[PET-OMat-S (machine-learned potential)] AlGa3NAs3 [P3m1]: V/N = 20.6 Å³ per atom
[DFT-PBEsol] ordered Hf0.5Ti1.5CN [Pmmm]: V/N = 10.2 Å³ per atom
[PET-OMat-S (machine-learned potential)] Hg4BeSe3S2 [Imm2]: V/N = 26.1 Å³ per atom
[DFT (LDA)] AlGaCuNi [F-43m]: V/N = 11.9 Å³ per atom
[OFR2] GaMoHf4 [P4/mcc]: V/N = 19.5 Å³ per atom
[DFT (LDA)] VTiSi [P4/nmm]: V/N = 13.8 Å³ per atom
[DFT-r2SCAN] MoSiGe [P3_212], biaxially strained by -0.75% in the (11-20) plane: V/N = 14.0 Å³ per atom
[PET-OMat-S (machine-learned potential)] carbon (C) [C2/m]: V/N = 6.2 Å³ per atom [measured: C (Fd-3m): volume 5.67 Å³/atom (313 K, diffraction)]
[DFT-PBEsol] Ti6ZrC2N5 [Cm]: V/N = 9.9 Å³ per atom
[DFT-PBEsol] NiCu4 [P42/m]: V/N = 11.1 Å³ per atom
[DFT-r2SCAN] AgLa4Se7 [C2/m]: V/N = 28.5 Å³ per atom
[DFT-PBEsol] sodium metaantimonate (NaSbO3) [Cmcm], uniaxial strain ε = +1% along [010]: V/N = 11.7 Å³ per atom [measured: unstrained NaSbO3 (R-3): volume 12.92 Å³/atom (diffraction)]
[HISS] Ta2Se3 [P2_1/m]: V/N = 19.9 Å³ per atom
[DFT (LDA)] CoIr3 [I4/mmm], uniaxial strain ε = -1% along [001] (remark: doubtful): V/N = 12.8 Å³ per atom
[DFT-r2SCAN] Sn3GaIn2Ag2 [C222]: V/N = 23.3 Å³ per atom
[DFT-PBEsol] Ga4In3P3Sb4 [R3m], uniaxial strain ε = +2.25% along [0001]: V/N = 27.6 Å³ per atom